C2H8MnN10 (P21): calculated and measured properties

Volume: experiment: 10.64 Å³/atom (173 K, diffraction) | calculated: r²SCAN+rVV10 9.89 Å³/atom